DFT results

[r2SCAN meta-GGA] Pt4S3Se5, sheet (remark: doubtful): EA = 4.40 eV
[vdW-DF2] Ba₂MgF₆ (10-10) surface (P-3m1), 5.0 Å film (remark: doubtful: the result may have an error that comes from the set-up or the analysis): EA = 1.69 eV
[v2-sregTM] BeSnSb₂ (1 1 0) surface (I-42d), 14.9 Å film: EA = 4.59 eV
[MS0] CdGa₄Sb₄S (11-20) surface (R3m), 8.6 Å film: EA = 3.89 eV
[rev-vdW-DF2] Nb₃TeI₇ (P3m1), ultrathin sheet, 2 layers (remark: doubtful): EA = 4.18 eV
[N12-SX] ZrSe₂ (zirconium(IV) selenide) (R-3m), ultrathin sheet, 3 layers: EA = 4.95 eV [experimental value: ZrSe2 (P-3m1): electron affinity = 5.02 eV ((001) face, photoemission threshold minus known band gap)]
[HSE12s] Ag₂ZrCl₆ (0001) surface (R-3), 5.8 Å film: EA = 4.24 eV
[vdW-DF-cx] AlBN₂ (11-20) surface (R3m), 4.3 Å film: EA = 3.88 eV
[HSE06 hybrid DFT] Cs₂CuBrCl₆ (1 0 0) surface (I4/mmm), 3.7 Å film: EA = 5.66 eV
[r2SCAN meta-GGA] Cd₂HgTe₃ (0 1 0) surface (Pmn2₁), 13.8 Å film: EA = 4.04 eV
[DFT-LDA] half-Heusler ScNiSb (1 1 0) surface, 12.8 Å film: EA = 3.67 eV
[BLYP+D3] InAl4As3Sb2 (Cm), (010) surface, 6.3 Å film: EA = 4.30 eV
[HSEsol] HgSnS (0 1 0) surface (P2₁/m), 6.0 Å film (remark: doubtful): EA = 3.94 eV
[HSE06 hybrid DFT] AgTlO₂ (11-20) surface (R-3m), 12.0 Å film: EA = 5.06 eV
[HSE06 hybrid DFT] MgTe (Pmmn), (010) surface, 21.0 Å film: EA = 3.06 eV
[DFT (PBEsol)] YSc₂N₃ (1 0 0) surface (P4/nmm), 6.5 Å film: EA = 2.34 eV
[DFT-LDA] InAl2Sb3 (Imm2), (010) surface, 6.7 Å film: EA = 4.75 eV
[HSE06+D3] YSiTe₃ (P-31m), ultrathin sheet, 1 layer: EA = 4.52 eV
[optB88-vdW] Sn₂Ge₃C (11-20) surface (P3m1), 7.9 Å film: EA = 4.30 eV
[HSE06 hybrid DFT] MgZn₂S₃ (0 1 0) surface (Imm2), 17.4 Å film: EA = 3.39 eV
[HSE06 hybrid DFT] Rb2LiCrI6, (10-10) film, about 14 Å thick (on the ordered crystal's own axes): EA = 3.73 eV
[HSE06 hybrid DFT] NbCuSe2 (P63mc), (11-20) surface, 8.8 Å film: EA = 4.31 eV
[TASK] B₂PAs (1 1 0) surface (I-42d), 9.8 Å film: EA = 4.51 eV
[HSE06 hybrid DFT] tetragonal yttrium orthoniobate (1 0 1) surface, 14.0 Å film: EA = 1.21 eV